DFT results

According to AM05, frohbergite (FeTe₂) has a Fe spin moment of 0.00 μ_B.
Measurements on Dy3Ga5O12 (Ia-3d) find a = 12.306 Å (300 K, diffraction). According to r2SCAN+rVV10, Dy3Ga5O12 (space group Ia-3d) has a unit cell dimension a of 12.232 Å.
Experimentally, B2Ta (P6/mmm) has a Debye temperature of 452 K (calorimetric, low temperature, acoustic modes only convention, low-temperature heat capacity). According to HSE06, hexagonal B₂Ta has a Debye temperature TD of 664 K.
In experiments on CdSc2S4 (Fd-3m), the band gap is 2.3 eV (spinel). According to HSE06, CdSc2S4 (space group Fd-3m) (on the r2SCAN structure) has a calculated VBM–CBM gap of 1.98 eV.
Experimentally, Ni2Sc (Fd-3m) has a volume of 13.72 Å³/atom (diffraction). At the MS2 level, cubic Ni₂Sc (space group Fd3̄m) shows a mean atomic volume of 13.3 Å³ per atom.
Experiment gives FeO (Fm-3m) an ordered moment of 4.03 μB (for Fe, for the composition Fe₀.₉₉O, at 8 K, by neutron diffraction, on a powder). According to rVV10, rock-salt FeO has a Fe spin moment of 3.26 μ_B.
At the optB86b-vdW level, TbIG (Fe₅O₁₂Tb₃) shows a stiffness matrix element C33 of 253 GPa, a stiffness matrix element C44 of 68.0 GPa and a stiffness matrix element C66 of 68.0 GPa.
As measured, Li2S (Fm-3m) has a formation enthalpy of -446.9 kJ/mol (cubic, 298 K). At the HSE06 level, antifluorite Li₂S (space group Fm3̄m) shows an enthalpy of formation of -1.46 eV atom⁻¹.
In experiments on F4LiY (I41/a), the bulk modulus is 81 GPa (Voigt average of ultrasonic elastic constants). At the LDA level, scheelite F₄LiY shows a bulk modulus of 97 GPa.
At the r2SCAN+D3 level, chalcopyrite AlCuS₂ (space group I4̄2d) shows a stiffness matrix element C33 of 127 GPa, a stiffness matrix element C44 of 53.0 GPa and a stiffness matrix element C66 of 52.3 GPa.
At the vdW-DF2 level, tetragonal B₄U (space group P4/mbm) shows a U spin moment of 1.61 μ_B.
At the HISS level, monoclinic BiO₁₂Pb₃V₃ (space group Cc) (on the r2SCAN structure) shows a calculated VBM–CBM gap of 4.16 eV.
Experimentally, O4PYb (I41/amd) has a = 6.824, c = 5.98 Å (zircon). At the revPBE level, xenotime O₄PYb shows a unit cell dimension a of 7.016 Å and a c of 6.079 Å.
According to optB88-vdW, tistarite (O₃Ti₂) has a Ti spin moment of 0.00 μ_B.
As measured, Mg2Sn (Fm-3m) has a bulk modulus of 41.3 GPa (Voigt average from measured stiffnesses). According to r2SCANh, antifluorite Mg2Sn (space group Fm-3m) has a bulk modulus of 48 GPa.
At the B3LYP level, gamma-Ge3N4 (space group Fd-3m) shows a calculated min. direct gap of 3.70 eV.